According to DFT (r2SCAN), tetragonal RbO$_{4}$Cl (I$\bar{4}$2m, tetragonal) has a frequency of the lowest Γ-point optical mode (negative values denote imaginary frequencies) of 29.77 cm-1.
According to HISS+SOC, B5PAsSb3 (Imm2) (at 1 GPa) has a calculated band gap of 0.91 eV.
In the lab, MgZnO2 (alloy, P63mc) shows a band gap of 4.5 eV (film). According to DD-r2SCANH, MgZnO2 (Pmn21) (+0.8% biaxial strain in the (001) plane) has a calculated smallest direct gap of 4.710 eV.
According to PET-OMAD-S (machine-learned potential), Li2GeS3 (Imm2) has a heat of formation of -0.90 eV/atom.
At the DFT (r2SCAN) level, δ′-niobium nitride (P6$_{3}$/mmc, hexagonal) (+0.8% uniaxial strain parallel to [0001]) shows an average lateral strain of -0.148 %.
At the PET-OMat-S+D3(BJ) (machine-learned potential) level, HfZrN2O (I4mm) (at 6 GPa) shows an average volume per atom of 16.8 Å³ per atom.
According to DFT (r2SCAN), cubic SrZrRhAl (F$\bar{4}$3m, cubic) has a heat of formation of -0.15 eV/atom.
According to r2SCAN+SOC, NbZr5C6 (P-3m1) (on the lattice of NbTi5C6) has a D(E) averaged from about 0.4 eV below to about 0.4 eV above E$_{F}$ of 0.191 states/eV per atom.
According to DFT (r2SCAN), trigonal PtCuAl (P$\bar{3}$m1, trigonal) has a heat of formation of -0.68 eV/atom.
According to r2SCAN+D3(BJ), orthorhombic MgAlInS$_{4}$ (P222, orthorhombic) has an electron band mass of 0.27 m₀.
According to DFT (r2SCAN), monoclinic TiB$_{3}$ (C2/m, monoclinic) has a heat of formation of -0.56 eV/atom.
According to mBEEF, YMoN3 (Cmcm) has an electron band mass of 0.88 m₀.
At the r2SCAN+rVV10 level, tetragonal Ca$_{5}$Au$_{2}$O$_{8}$ (I4/mmm, tetragonal) shows an electron band mass of 0.53 m₀.
At the HLE16 level, rhombohedral K$_{4}$SeTe (R$\bar{3}$m, rhombohedral) (remark: doubtful) shows an orientationally averaged effective hole mass (harmonic average) of 4.030 m₀.
According to MVS, Mg4AsSe2Cl (I4/mmm) has an orientationally averaged effective hole mass (harmonic average) of 0.599 m₀.
In experiments on BeTe (zinc blende (B3), F-43m), the bulk modulus is 66.8 GPa (powder, 300 K). At the PET-OMAD-S (machine-learned potential) level, tetragonal beryllium telluride (BeTe) (P4$_{2}$/mnm, tetragonal) shows a bulk modulus B$_{0}$ of 53 GPa.